In experiments on Y2O3 (Ia-3), the Poisson's ratio is 0.31 (ceramic) and the longitudinal speed of sound is 6.931 km/s (polycrystal, 99.7% dense, ultrasonic). In experiments on Y2O3 (cubic, Ia-3), the transverse speed of sound is 3.609 km/s (polycrystal, 298 K, resonance) and the Debye temperature is 465 K (single crystal). With DFT (PBEsol), we obtain for Y2O3 (space group R-3c) a c44 of 65.60 GPa, a Hill-averaged Poisson ratio of 0.308, an aggregate compressional wave velocity VP of 6.663 km s⁻¹, a polycrystalline transverse sound velocity of 3.509 km s⁻¹ and a ΘD (elastic) of 481.5 K. Calculations on the V_Zn (q = 0) defect (site 3 of 3) in Ca2Zn4InGa3 (space group P-4m2) (30-atom cell) with SG4 yield a mean density of states in a window of roughly ±0.4 eV centred on EF of 0.372 states/eV per atom. With DFT-LDA, we obtain for the (100) PbO surface (space group P2_12_12_1) (7.9 Å film) (remark: doubtful: it includes the strain energy of another functional's geometry) an E_surf of 0.3 J m⁻². Calculations on the (110) surface of Pd4NiIn5 (space group P4/mmm) (6.8 Å film) with r2SCAN meta-GGA yield an E_surf of 0.9 J m⁻². With r²SCAN+D3(BJ), we obtain for TiNb3C2N2 (space group R3m) a mean density of states in a window of roughly ±0.4 eV centred on EF of 0.306 states/eV per atom. Calculations on a free-standing 2D crystal of PtInF6 (space group C2/m) (1 layer) with HSE06+D3(BJ) yield a work function of 6.5 eV. In the lab, Ta (Im-3m) shows a mean surface energy of 2.5 J/m² (solid at melting point). With rev-vdW-DF2, we obtain for the (0001) Ta surface (space group P6_3/mmc) (13.7 Å film) (remark: doubtful: it includes the strain energy of another functional's geometry) an E_surf of 3.7 J m⁻². With HSE06 hybrid DFT, we obtain for AlGaSb2O8 (space group Cm) a volume per atom of 12 Å3/atom.